Computed values

| Crystal | Space group | System | Functional | Remark | Result | experiment |
|---|---|---|---|---|---|---|
| AlSiS | #166 | at 600 K | r2SCAN+rVV10 | - | κ_lat 13 W/(m K); phonon thermal conductivity of the isotopically pure crystal 13 W/(m K); phonon thermal conductivity for a grain size of 100 nm 8.5 W/(m K); lattice thermal diffusivity αL 6.9 mm²/s; volumetric heat capacity at constant volume 1.84 MJ/(m³ K); heat-capacity-weighted mean anharmonic linewidth relative to frequency (%) 1.3 | - |
| HgCd3S4 | #31 | at 300 K | r2SCAN+rVV10 | - | κL,a 1.8 W/(m K); b-direction phonon thermal conductivity kph 1.5 W/(m K); LTC along the c-axis 1.8 W/(m K) | - |
| CoGaAlO4 | P41 | at 600 K | r2SCAN+U | - | κL,a 11 W/(m K); b-direction phonon thermal conductivity kph 11 W/(m K); LTC along the c-axis 12 W/(m K) | - |
| SrHfO3 | Pnma | at 300 K | r2SCAN | - | κ_lat 4.5 W/(m K); phonon thermal conductivity of the isotopically pure crystal 4.5 W/(m K); phonon thermal conductivity for a grain size of 100 nm 3.5 W/(m K); lattice thermal diffusivity αL 1.8 mm²/s; volumetric heat capacity at constant volume 2.49 MJ/(m³ K); heat-capacity-weighted mean anharmonic linewidth relative to frequency (%) 2.7 | thermal conductivity = 5.2 W/(m K) (at 300 K) |
| SrZnZr2N4 | Cmcm | at 300 K | r2SCAN | - | κL,a 4.3 W/(m K); b-direction phonon thermal conductivity kph 2.8 W/(m K); LTC along the c-axis 2.9 W/(m K) | - |
| Rb2PtF6 | P-3m1 | at 300 K | r2SCAN | - | κL,a 1.0 W/(m K); b-direction phonon thermal conductivity kph 1.0 W/(m K); LTC along the c-axis 0.86 W/(m K) | - |
| brannerite-type MgV2O6 | C2/m | at 300 K | r2SCAN+rVV10 | - | κL,a 7.5 W/(m K); b-direction phonon thermal conductivity kph 12 W/(m K); LTC along the c-axis 4.4 W/(m K) | - |
| KPd2O3 | R-3m | at 600 K | r2SCAN | - | κL,a 5.4 W/(m K); b-direction phonon thermal conductivity kph 5.4 W/(m K); LTC along the c-axis 1.4 W/(m K) | - |
| aragonite-type PrBO3 | - | at 600 K | r2SCAN | - | κ_lat 2.3 W/(m K); phonon thermal conductivity of the isotopically pure crystal 2.6 W/(m K); phonon thermal conductivity for a grain size of 100 nm 2.0 W/(m K); lattice thermal diffusivity αL 0.79 mm²/s; volumetric heat capacity at constant volume 2.94 MJ/(m³ K); heat-capacity-weighted mean anharmonic linewidth relative to frequency (%) 5.3 | - |
| Sr2B2O5 | #14 | at 600 K | r2SCAN | - | κL,a 1.4 W/(m K); b-direction phonon thermal conductivity kph 1.4 W/(m K); LTC along the c-axis 1.2 W/(m K) | - |
| MgFeInO4 | #74 | at 300 K | r2SCAN+U | - | κ_lat 20 W/(m K); phonon thermal conductivity of the isotopically pure crystal 20 W/(m K); phonon thermal conductivity for a grain size of 100 nm 8.6 W/(m K); lattice thermal diffusivity αL 7.1 mm²/s; volumetric heat capacity at constant volume 2.76 MJ/(m³ K); heat-capacity-weighted mean anharmonic linewidth relative to frequency (%) 1.1 | - |
| InSi23 | #223 | at 300 K | r2SCAN | metallic, and in good metals electrons carry most of the heat; the lattice part leaves out scattering by electrons, so may be too high | κ_lat 14 W/(m K); phonon thermal conductivity of the isotopically pure crystal 14 W/(m K); phonon thermal conductivity for a grain size of 100 nm 6.3 W/(m K); lattice thermal diffusivity αL 9.1 mm²/s; volumetric heat capacity at constant volume 1.53 MJ/(m³ K); heat-capacity-weighted mean anharmonic linewidth relative to frequency (%) 0.83 | - |